AuCuKFrTe2 (P3m1)
functional: DFT-PBEsol
E_f: -0.55 eV/atom

Co2PdNi6 (C2/m)
functional: DFT-HSE06
remark: doubtful: the cell isn't fully relaxed
E_f: -0.12 eV/atom

Rh2YB2C (I4/mmm), at p = 10 GPa
functional: DFT-PBEsol
mean atomic volume: 11.5 Å^3/atom

MnF2 (P4/nbm)
functional: DFT-r2SCAN
electron effective mass: 0.50 m₀

Al2Co2Y (I4/mmm)
functional: DFT-PBEsol
elastic modulus C33: 185.4 GPa
elastic modulus C44: 39.79 GPa
Poisson's ratio (Voigt–Reuss–Hill average): 0.358
polycrystalline longitudinal sound velocity: 5.680 km/s
transverse sound velocity v_t of the polycrystalline aggregate: 2.669 km/s
Θ_D (elastic): 358.0 K

SnSc2MgO6 (R3)
functional: rigid-ion Morse (force field)
bulk modulus: 179 GPa

Mo3Ti5 (P4/mmm)
functional: DFT (LDA)
mean atomic volume: 15.3 Å^3/atom

SnTe2 (Pa-3), +3% biaxial strain in the (111) plane, other dimensions held
functional: r2SCAN+SOC
remark: doubtful
density of states N(E) averaged over approximately E_F ± 0.4 eV: 0.434 states/eV per atom

NiCs2BrCl5 (I4mm)
functional: DFT-HSE06
calculated E_gap: 1.74 eV

Sr4Ti3O10 (I4/mmm), at 3 GPa
functional: DFT-r2SCAN
mean atomic volume: 12.5 Å^3/atom

NiFe2W (P4/mmm)
functional: DFT-PBEsol
elastic modulus C12: 226.6 GPa
elastic modulus C13: 195.7 GPa
elastic modulus C33: 236.6 GPa
elastic modulus C44: 202.6 GPa
largest on-site spin moment: 0.987 Bohr magnetons
Poisson's ratio (Voigt–Reuss–Hill average): 0.278

Mo2ZrSe8 (C2/m)
functional: r2SCAN+D3(BJ)
mean atomic volume: 25.4 Å^3/atom

Mo5Ni4 (I4/mmm), +2% uniaxial strain along [110]
functional: PET-OMat-S (machine-learned potential)
mean atomic volume: 13.5 Å^3/atom

open-framework Si (Si24) (Cmcm), uniaxial [001] strain of +1.6%, laterally clamped
functional: DFT-HSE06
calculated E_gap: 1.09 eV
measured: unstrained Si (Cmcm): band gap 1.29 eV (powder, optical absorption edge)

OsSc2LiO6 (P2_1/c), ε_biax = +1.5% in the (001) plane, all other strains zero
functional: DFT-r2SCAN
average nearest-neighbour interatomic distance: 1.999 Å
shortest Li–X distance (X in the first shell): 1.988 Å
maximum first-shell Li–neighbour separation r_max: 2.119 Å

rock-salt NbC
functional: PET-OMat-S (machine-learned potential)
mean atomic volume: 11.4 Å^3/atom
measured: volume 11.16 Å³/atom (diffraction)

FeMn (Pmma)
functional: BEEF-vdW
remark: doubtful
mean atomic volume: 10.5 Å^3/atom

InAl2GaP3Sb (Ima2)
functional: AK13
hole effective mass (harmonic mean over directions): 0.309 m₀

ordered Ge1.5Si1.5C2 (R3m), at p = 1 GPa
functional: r2SCAN+rVV10
relative change in volume ΔV/V_0: -1.475 %

Cu7Co (Fm-3m)
functional: DFT-HSE06
remark: not the ground state
magnetic moment: 0.26 μB/atom

Pd4CoFeSi10 (C2/m)
functional: PBEsol+DMFT
calculated E_gap: 0.00 eV

NbZrO4 (R-3m)
functional: DFT-PBEsol
density of states N(E) averaged over approximately E_F ± 0.2 eV: 0.991 states/eV per atom

In4SeS2 (R-3m)
functional: DFT (LDA)
remark: doubtful: it includes the strain energy of another functional's geometry
E_f: -0.46 eV/atom

C18H10Cl2O2Te2 (P2_1/c)
functional: DFT (LDA)
electron effective mass: 3.02 m₀